{"compound": "rhombohedral In3Al2N2P3", "space_group": "R3m, #160", "system": "(0001) in-plane biaxial strain of -1%", "method": "r²SCAN", "computed energy gap [eV]": 0.00}
{"compound": "hexagonal CdSnSeTe", "space_group": "P63mc, #186", "method": "HSE06", "remark": "doubtful: it includes the strain energy of another functional's geometry", "E_f [eV per atom]": -0.36}
{"compound": "trigonal Hf2CoCu3Al2", "space_group": "P3m1, #156", "system": "uniaxial strain ε = -0.8% along [11-20]", "method": "r²SCAN", "density of states within about 0.2 eV of the Fermi energy [states/eV per atom]": 0.480, "total energy per atom referenced to zero strain [meV per atom]": 0.616, "stress along the uniaxial loading direction (positive for tension) [GPa]": -1.703}
{"compound": "monoclinic NbSn2Te3SSe2", "space_group": "Cm, #8", "method": "r²SCAN", "remark": "doubtful: it includes the strain energy of another functional's geometry", "E_f [eV per atom]": -0.43}
{"compound": "monoclinic NiWSe4", "space_group": "P2/c, #13", "system": "uniaxial strain ε = +1.5% along [100]", "method": "HSE06", "density of states within about 0.4 eV of the Fermi energy [states/eV per atom]": 0.453}
{"compound": "tetragonal LaNiRuSn2", "space_group": "P4/nmm, #129", "method": "LAK", "density of states within about 0.2 eV of the Fermi energy [states/eV per atom]": 0.524}
{"compound": "monoclinic CBr2OS", "space_group": "P21/c, #14", "method": "vdW-DF2", "computed direct gap E_g,dir [eV]": 1.921}
{"compound": "δ-SnAu", "method": "HSE12", "computed energy gap [eV]": 0.00, "experimental value": "band gap = 0 eV (B8_1, a metal, no gap)"}
{"compound": "anticotunnite lithium oxide", "system": "at 8 GPa", "method": "HSE06", "V/N [Å^3/atom]": 7.0, "experimental value": "Li2O (Fm-3m) at ambient pressure: volume = 8.19 Å³/atom (diffraction)"}
{"compound": "hexagonal LaDyNi4Ga2", "space_group": "P-6m2, #187", "method": "PET-OMat-S (machine-learned potential)", "B_0 [GPa]": 89}
{"compound": "monoclinic SnGe2Se3", "space_group": "P21/m, #11", "method": "rev-vdW-DF2", "E_f [eV per atom]": -0.29}
{"compound": "ZrPt2In5", "space_group": "I4/mmm", "method": "r²SCAN", "density of states within about 0.2 eV of the Fermi energy [states/eV per atom]": 0.238}
{"compound": "TiZr3Rh4", "space_group": "Pmmm", "method": "WC", "density of states within about 0.2 eV of the Fermi energy [states/eV per atom]": 0.927}
{"compound": "monoclinic Al6Sb5As", "space_group": "Cm, #8", "method": "LDA", "computed energy gap [eV]": 0.94}
{"compound": "monoclinic K4InBrCl4", "space_group": "Cm, #8", "system": "(001) in-plane biaxial strain of +2.4%", "method": "AM05", "remark": "doubtful", "electron effective mass [m₀]": 0.68}
{"compound": "inverse perovskite Ca3SnO", "system": "uniaxial strain ε = -0.75% along [111]", "method": "HSE06", "a [Å]": 4.824, "ρ_calc [g/cm³]": 3.772, "average nearest-neighbor distance ⟨d_NN⟩ [Å]": 2.610, "minimum first-shell coordination distance d_min of Sn [Å]": 3.401, "distance from tin to the furthest atom in its first coordination sphere [Å]": 3.421, "average transverse strain [%]": 0.108, "experimental value": "unstrained Ca3SnO (cubic antiperovskite, Pm-3m): a = 4.83 Å"}
{"compound": "tetragonal LiCa4TaNb2O12", "space_group": "I4/mmm, #139", "method": "r²SCAN", "computed direct gap E_g,dir [eV]": 3.084}
{"compound": "trigonal ordered Ti0.8Zr0.2Te2", "space_group": "P-3m1, #164", "method": "LDA", "density of states within about 0.4 eV of the Fermi energy [states/eV per atom]": 0.536}
{"compound": "monoclinic BaCdTiSe4", "space_group": "P21/m, #11", "method": "r²SCAN", "minimum first-shell coordination distance d_min of Ti [Å]": 2.387, "distance from titanium to the furthest atom in its first coordination sphere [Å]": 2.391}
{"compound": "Co2As", "space_group": "I4/mmm", "method": "SevenNet-l3i5 (machine-learned potential)", "Debye characteristic temperature from elastic data [K]": 330.5}
{"compound": "orthorhombic VRhCoPd", "space_group": "Pmmm, #47", "method": "MACE-MPA-0 (machine-learned potential)", "V/N [Å^3/atom]": 13.3}
{"compound": "orthorhombic ordered Mg0.25Hg0.75S0.25Te0.75", "space_group": "Pmm2, #25", "method": "PBEsol", "spectral reflectance at 589 nm [%]": 36.64, "n at 589 nm": 3.465, "absorption index k at 589 nm": 1.392, "n at 193 nm": 1.502, "absorption index k at 193 nm": 2.147}
{"compound": "tetragonal Sr2CaPBi", "space_group": "P4/mmm, #123", "method": "M06-SX", "computed direct gap E_g,dir [eV]": 0.230}
{"compound": "trigonal In3NP2", "space_group": "P3m1, #156", "method": "HSE06", "computed energy gap [eV]": 0.00}